Computed values

At the LDA level, Ru<sub>2</sub>AsS (No. 25) (pressure: 5 GPa) shows a volume of 14.2 Å³/atom.

According to PET-OMAD-S (machine-learned potential), Li<sub>2</sub>CdSiO<sub>4</sub> (No. 12) (+1.2% (001) biaxial strain) has a volume of 9.8 Å³/atom. As measured, unstrained Li2CdSiO4 (Pnma) has a volume of 11.11 Å³/atom (diffraction).

According to r2SCAN, Ga<sub>5</sub>AlP<sub>6</sub> (No. 21) (-1.2% (001) biaxial strain) has a volume of 20.0 Å³/atom.

At the r2SCAN level, LuNbC<sub>2</sub> (No. 166) (at the lattice parameters of ScNbC<sub>2</sub>) shows a calculated band gap of 0.00 eV.

According to WC, NiB (No. 63) has a calculated band gap of 0.00 eV. Experimentally, it has a band gap of 0 eV (metallic, no gap).

According to PBEsol, Mg<sub>2</sub>CdZn<sub>3</sub>S<sub>6</sub> (No. 156) has a volume of 21.2 Å³/atom.

At the PBEsol level, Hf<sub>2</sub>Ag (No. 139) (pressure: 1.5 GPa) shows a change in volume of -1.159 %.

At the SevenNet-l3i5 (machine-learned potential) level, YLuAl2O6 (P21/c) shows a formation energy of -3.13 eV/atom.

According to r2SCAN, monoclinic wolframite ScNbO<sub>4</sub> (-2% (001) biaxial strain) has an electron effective mass of 1.85 m_e.

According to PBEsol, Ga<sub>4</sub>Al<sub>4</sub>P<sub>3</sub>As<sub>5</sub> (No. 6) has a volume of 21.8 Å³/atom.

According to optB88-vdW, Zr<sub>2</sub>N (No. 136) (ε_[001] = +3.6%, uniaxial) has a calculated band gap of 0.00 eV.

According to LDA, GaBP<sub>2</sub> (No. 115) (remark: without LO-TO splitting) has a highest zone-center phonon of 680 cm-1.

According to PBE, InGa2AlO6 (Cm) (+1.6% biaxial strain in the (001) plane) (remark: doubtful) has a hole mass (harmonic mean over directions) of 0.860 m_e.

According to LDA, MnFe<sub>3</sub>B<sub>4</sub> (No. 6) (+1% (001) biaxial strain) has a density of states within about 0.2 eV of the Fermi level of 0.653 states/eV per atom, a spin polarisation near the Fermi level of -69.57 % and a largest spin moment on one atom of 1.550 μB.

At the PET-OMat-S+D3(BJ) (machine-learned potential) level, HfSSe (No. 156) shows a shear modulus (Hill average) of 28.55 GPa, a Young's modulus (Hill average) of 69.54 GPa, an elastic constant C11 of 131.3 GPa, an elastic constant C12 of 28.67 GPa, an elastic constant C13 of 11.42 GPa and an elastic constant C33 of 49.78 GPa.

At the MS2 level, rock-salt NbC (Fm-3m) shows a volume of 11.1 Å³/atom. Experiment gives it a volume of 11.16 Å³/atom (diffraction).